First-principles data

crystal, space group, system, theory, remark, result, measured
RbPb2Br5, I4/mcm, "neutral Rb vacancy, 32-atom cell", hybrid DFT (HSE06), -, calculated widest gap near the Fermi level 3.853 eV; calculated gap between filled and empty levels 0.000 eV, "undoped RbPb2Br5 (tetragonal layered, I4/mcm): optical gap = 3.51 eV (powder, optical absorption spectroscopy)"
sodium ferrite, Pc, "Sn at the Fe position, substitution level 1/8", hybrid DFT (HSE06), -, calculated widest gap near the Fermi level 2.766 eV; calculated gap between filled and empty levels 0.806 eV; net spin moment of the cell 4 μB; largest spin moment on one atom 3.895 μB, -
LuSbI6, C2, -, HSE06+D3(BJ), -, calculated widest gap near the Fermi level 3.138 eV; calculated gap between filled and empty levels 3.138 eV, -
CrCsP2S7, C2, "Sb at the S position (site 4 of 4), substitution level 1/28", DFT (LDA), doubtful, calculated widest gap near the Fermi level 0.680 eV; calculated gap between filled and empty levels 0.680 eV, -
Cd3S2Se, Fdd2, "Te substituting for Se, 1 in 4", ωB97X, -, calculated widest gap near the Fermi level 6.125 eV; calculated gap between filled and empty levels 6.125 eV, -
RbH2OF, Pnma, "Se at the F position, substitution level 1/8", DD-RSH-CAM, doubtful, calculated widest gap near the Fermi level 4.982 eV, -
Zn3Cd2Mg2O7, R3m, "neutral vacant Mg site (site 1 of 2), supercell of 42 atoms", DD-RSH-CAM, doubtful, calculated widest gap near the Fermi level 1.002 eV, -
SiN2, Pa-3, "Cr substituting for Si, 1 in 16", DFT (r2SCAN), doubtful, calculated widest gap near the Fermi level 1.405 eV, -
GeAsSe, -, 2D form, HISS, -, calculated widest gap near the Fermi level 1.853 eV; calculated gap between filled and empty levels 1.853 eV, -
Li2O, Pnma, -, HISS, -, calculated widest gap near the Fermi level 8.765 eV; calculated gap between filled and empty levels 8.765 eV, Li2O (Fm-3m): band gap = 8.0 eV
BaCo2P2O8, R-3, "neutral P-on-Co antisite, 52-atom cell", DFT (r2SCAN), "doubtful: the cells may differ in a second way, such as a distortion that only some of them made, so their differences needn't come from the stated change", calculated widest gap near the Fermi level 1.021 eV, -
barium molybdate, I41/amd, "P at the O position, substitution level 1/32", hybrid DFT (HSE06), -, calculated widest gap near the Fermi level 1.516 eV; calculated gap between filled and empty levels 1.516 eV; net spin moment of the cell 1 μB; largest spin moment on one atom 0.417 μB, "undoped BaMoO4 (scheelite, I41/a): optical gap = 4.47 eV (powder, ball-milled 30 min at 850 rpm, crystallite size 27 nm, UV-Vis absorption)"